DFT results

MgGeHf2O6 (space group R3); rev-vdW-DF2; density 7.417 g/cm³; mean distance to the nearest neighbour 2.069 Å; lattice constant a 5.442 Å; lattice constant c 14.40 Å; mean distance from the Hf site to its 6 nearest neighbours 2.099 Å
AlB2-type TaB2 (space group P6/mmm); PBEsol; elastic constant C13 210.0 GPa; elastic constant C33 484.8 GPa; elastic constant C44 227.3 GPa; Poisson's ratio (Hill average) 0.230; longitudinal speed of sound in a polycrystal 6.961 km/s; transverse speed of sound in a polycrystal 4.121 km/s
ordered Ta0.6Nb0.4C (space group C2/m), +2% [010] uniaxial strain; r²SCAN; calculated band gap 0.0 eV
Ti4VCN4 (space group Immm), under biaxial strain of -1.5% in the (001) plane; GFN1-xTB (tight binding); volume 9 Å³ per atom
zircon-type GdVO4, under biaxial strain of +2% in the (001) plane; PBE; volume 15 Å³ per atom [lab value: unstrained GdVO4 (I41/amd): volume 13.63 Å³/atom (diffraction)]
zinc-blende ZnTe; rev-vdW-DF2; Poisson's ratio (Hill average) 0.300; longitudinal speed of sound in a polycrystal 3.659 km/s; transverse speed of sound in a polycrystal 1.957 km/s; elastic Debye temperature 210.6 K [lab value: Poisson's ratio 0.31, longitudinal speed of sound 3.8 km/s (298 K), Debye temperature 223 K]
Zr3Mn2Ge6 (space group Pmmn); PBE; formation energy -0.4 eV per atom
SiGe (space group P63/mmc); r²SCAN (remark: doubtful: it includes the strain energy of another functional's geometry); formation energy 0.5 eV per atom
Sr2TiSnO6 (space group I4/m); CHGNet 0.3.0+D3(BJ) (machine-learned potential); volume 13 Å³ per atom
AuTe2I (space group Pmma), -0.8% uniaxial strain along [010]; r²SCAN (remark: doubtful); density of states within about 0.2 eV of the Fermi level 0.092 states/eV per atom
Ge2WCrTe6, freestanding sheet; PW91; density of states within about 0.2 eV of the Fermi level 0.765 states/eV per atom; spin polarisation near the Fermi level -4.41 %; largest spin moment on one atom 2.908 μB
SnI2, freestanding sheet; PBE; electron affinity 4.0 eV
ordered In0.5Ga0.5As0.75Sb0.25 (space group R3m); WC; formation energy -0.2 eV per atom
Sr2CuS3 (space group P-6); PET-OMat-S (machine-learned potential) (remark: without LO-TO splitting); highest zone-center phonon frequency 326 cm⁻¹
ordered Ca0.5Sr0.5SnO3 (space group Fm-3m); r²SCAN; volume 13 Å³ per atom
CrMoC2 (space group P4/mmm); PBEsol (remark: without LO-TO splitting); highest zone-center phonon frequency 598 cm⁻¹
Hf2ZrNbO8 (space group Pmm2), under uniaxial strain of +2.4% in the [001] direction, other dimensions fixed; PBE (remark: doubtful); density of states within about 0.4 eV of the Fermi level 0.260 states/eV per atom
ordered Ge0.75Si0.25O2 (space group C2/m), -2.4% [001] uniaxial strain; rigid-ion Morse (force field); energy relative to the unstrained cell 5.840 meV/atom; uniaxial stress, positive in tension -8.537 GPa
ordered Cd0.5Hg0.25Zn0.25Se (space group P3m1); PBE0@PBE; calculated smallest direct gap 1.626 eV
Sr3Hf2O7 (space group I4/mmm), lattice parameters set to Sr3Ti2O7 values; r²SCAN; mean distance to the nearest neighbour 2.098 Å; mean distance from the Hf site to its 6 nearest neighbours 1.982 Å
Li2WO4 (space group Fd-3m), under biaxial strain of -1.2% in the (001) plane; SevenNet-l3i5 (machine-learned potential); energy relative to the unstrained cell 0.995 meV/atom; mean in-plane stress, positive in tension -1.190 GPa
Ti3N2O3 (space group Cmc21); WC; volume 11 Å³ per atom
monoclinic Na2CO3, under biaxial strain of +3% in the (001) plane; r²SCAN; volume 12 Å³ per atom [lab value: unstrained Na2CO3 (C2/m): volume 11.52 Å³/atom (diffraction)]
InNa3Se2 (space group Pmmm); LDA; formation energy -0.6 eV per atom
anatase TiO2, +0.5% [110] uniaxial strain; PBE; calculated band gap 2.1 eV [lab value: unstrained TiO2 (anatase, I41/amd): band gap 3.2 eV (bulk)]
AgLiS (space group Cmcm), under biaxial strain of +2% in the (010) plane, other dimensions fixed; LDA; mean distance to the nearest neighbour 2.374 Å; shortest distance from Li to its first shell of neighbours 2.421 Å; longest distance from Li to its first shell of neighbours 2.428 Å
hcp Cu, +3% [11-20] uniaxial strain; LDA; calculated band gap 0.0 eV [lab value: unstrained Cu (Fm-3m): band gap 0 eV (a metal, no gap)]
Bi2Se3, freestanding sheet; HSE06@PBE; ionization potential 6.2 eV
GdNi8As2P3 (space group Pmmn); PBE+U; formation energy -0.5 eV per atom
ZrTaWSi6 (space group P2); PET-OMAD-S (machine-learned potential); volume 15 Å³ per atom
zincite (ZnO); PET-OMAD-S (machine-learned potential); elastic constant C44 33.56 GPa; Poisson's ratio (Hill average) 0.377; longitudinal speed of sound in a polycrystal 5.820 km/s; transverse speed of sound in a polycrystal 2.591 km/s; elastic Debye temperature 382.2 K [lab value: C44 42.3 GPa (single crystal), Poisson's ratio 0.358 (single crystal), longitudinal speed of sound 5.96 km/s (Voigt-Reuss-Hill average of measured elastic constants), transverse speed of sound 2.72 km/s, Debye temperature 416 K]
PbBr2 (space group R-3m); rVV10; volume 36 Å³ per atom [lab value: PbBr2 (Pnma): volume 30.32 Å³/atom (diffraction)]